Calculated properties

formula  space group  theory  remark  result  lab value
RhPt2Cu  Cmmm  DFT-r2SCAN  -  absorption of a small sphere in water (400 to 700 nm) 12 μm²/μm³; absorption of a small sphere in water (700 to 1350 nm) 2.1 μm²/μm³  -
Ti2Al  P6_3/mmc  DFT-r2SCAN  -  volume 16 Å³ per atom  -
RhPdZnAl  P4mm  DFT-r2SCAN  -  interband ε2 (3 eV) 9.2; interband ε2 (5 eV) 6.2  -
TbCr4Al8  I4/mmm  DFT-r2SCAN  -  electrons per atom (filled shells, Tb 5d) 2.3; band centre from the Fermi level (filled shells, Tb 5d) -2.46 eV; electrons per atom (filled shells, Cr 3d) 5.1; band centre from the Fermi level (filled shells, Cr 3d) -2.45 eV; electrons per atom (filled shells, Al 3p) 2.2; band centre from the Fermi level (filled shells, Al 3p) -3.64 eV  -
IrSi3P3  P1  DFT-HSE06  -  calculated least direct gap 2.07 eV; calculated band gap with spin-orbit coupling 1.47 eV; calculated least direct gap with spin-orbit coupling 2.08 eV  IrSi3P3 (Cm): smallest direct gap 1.8 eV (powder, diffuse reflectance)
NaBi5Ta4O18  Cm  DFT-r2SCAN  -  electrons per atom (filled shells, O 2p) 5.0; band centre from the valence band top (filled shells, O 2p) -2.40 eV  -
Mn2Fe2NiIrGa2  P-4m2  DFT-r2SCAN  -  volume 13 Å³ per atom  -
Mn5SnO8  P1  DFT-HSE06  -  calculated least direct gap 1.12 eV; calculated band gap with spin-orbit coupling 1.12 eV  -
BeSeO4·4H2O  Cmce  r²SCAN+rVV10  -  mean Bader basin volume (Be) 1.4 Å³; mean Bader basin volume (H) 1.5 Å³; mean Bader basin volume (Se) 8.6 Å³; mean Bader basin volume (O) 19.0 Å³  -
Mg2VWO6  P1  r²SCAN+U  -  electrons per atom (filled shells, V 3d) 3.1; band centre from the valence band top (filled shells, V 3d) -2.73 eV; electrons per atom (filled shells, W 5d) 3.2; band centre from the valence band top (filled shells, W 5d) -5.69 eV; electrons per atom (filled shells, O 2p) 5.1; band centre from the valence band top (filled shells, O 2p) -4.75 eV  -
Ra3USe7  Imm2  r²SCAN+rVV10  -  mean Bader basin volume (Ra) 31.1 Å³; mean Bader basin volume (U) 20.4 Å³; mean Bader basin volume (Se) 34.6 Å³  -
Ba3CuSn3  C2/m  DFT-r2SCAN  -  states at the Fermi level 0.46 per eV per atom  -
Hg3OsF6  C2/m  r²SCAN+rVV10  -  sizes of spin moments (with spin-orbit coupling, Os) 1.36 μB  -
Cu3ZnMn4O12  Im-3  r²SCAN+U  -  electron density of states mass 1.4 m_e; effective density of conduction states at 300 K 4e+19 per cm³; distance to the next conduction band of its spin 0.00 eV; distance to the conduction bottom of the other spin 1.29 eV; hole mass 1.2 m_e; hole density of states mass 1.4 m_e  -
TaCrB2  Amm2  DFT-r2SCAN  -  resistivity times mean free path along worst axis 11.8 ×10⁻¹⁶ Ω m²  -
La3Mg3Co2  C2/m  DFT-r2SCAN  -  net moment 0.0 μB per atom  -
LaRh3BP  Cmcm  DFT-r2SCAN  -  states at the Fermi level per eV per atom of its element (La 5d) 0.28; states at the Fermi level per eV per atom of its element (La 4f) 0.045; states at the Fermi level per eV per atom of its element (Rh 4d) 0.32; states at the Fermi level per eV per atom of its element (B 2p) 0.11; states at the Fermi level per eV per atom of its element (P 3p) 0.29  -
Cs3Ca2At2Br5  I4/mmm  r²SCAN+rVV10  -  energy of formation -2.1 eV per atom  -
HfFeAl  Imma  DFT-r2SCAN  metallic, and in good metals electrons carry most of the heat  bulk over shear modulus 1.42; longitudinal sound speed 5.33 km/s; transverse sound speed 3.21 km/s; mean sound speed 3.55 km/s; Debye temperature 423 K; minimum lattice thermal conductivity 1.0 W/(m K)  -
FeAlTiO5  Cmc2_1  r²SCAN+U shifted to the HSE06 gap  -  refractive index at long wavelengths 2.07; electronic permittivity 4.27; refractive index at 589 nm 2.13; birefringence at long wavelengths 0.089; birefringence at 589 nm 0.104; Abbe number 21  -
Hf2Cu2In  P4/mbm  DFT-r2SCAN  -  states at Fermi level with spin-orbit coupling 0.53 per eV per atom  -
InSe3  P1  r²SCAN+rVV10  -  elastic constant (C11) 56.8 GPa; elastic constant (C12) 9.8 GPa; elastic constant (C13) 12.8 GPa; elastic constant (C22) 27.9 GPa; elastic constant (C23) 20.5 GPa; elastic constant (C33) 43.0 GPa  -
KAgPb2  Cmcm  DFT-r2SCAN  -  nearest neighbours (Ag–Pb) 2.98 Å; nearest neighbours (K–Ag) 3.39 Å  -
LaWBO6  P2_1  DFT-r2SCAN  -  bulk over shear modulus 2.85; longitudinal sound speed 5.18 km/s; transverse sound speed 2.53 km/s; mean sound speed 2.84 km/s; Debye temperature 362 K; minimum lattice thermal conductivity 1.0 W/(m K)  -